Within PET-OMat-S (machine-learned potential), Cd$_{6}$SeTe$_{5}$ [#115] is found to have a C$_{44}$ of 19.40 GPa, a Poisson's ratio from the Hill-averaged bulk and shear moduli of 0.328, a longitudinal acoustic velocity (polycrystalline average) of 3.140 km s⁻¹, a polycrystalline transverse sound velocity of 1.588 km s⁻¹ and a Debye temperature derived from elastic moduli of 161.7 K.

AlAs$_{3}$In$_{3}$P [#8] was studied in HSE06, where its theoretical bandgap equals 1.04 eV.

Within r2SCAN+D3(BJ)-ATM, barium magnesium lanthanum oxide (BaMgLa$_{2}$O$_{5}$) [#71] (remark: without LO-TO splitting) is found to have an ω$_{max}$(Γ) of 708 cm-1.

Within optB88-vdW, Nb3Se2Te4 [P3m1] is found to have an enthalpy of formation of -0.59 eV per atom.

HfNb$_{2}$Ru$_{3}$ intermetallic [#123] was studied in HSE06, where its enthalpy of formation equals -0.53 eV per atom.

Within WC, cadmium zinc telluride (CdZn$_{3}$Te$_{4}$) [#6] is found to have a theoretical direct gap E$_{g}$,dir of 0.866 eV.

Within r2SCAN, M-type LuO$_{4}$Ta is found to have an atomic volume of 11.8 Å³ per atom. When LuO4Ta (P2/c) is measured, the volume is 11.92 Å³/atom (diffraction).

InGaZnO4 [R3m] (-1% biaxial strain in the (10-10) plane) was studied in r2SCAN, where its atomic volume equals 11.6 Å³ per atom.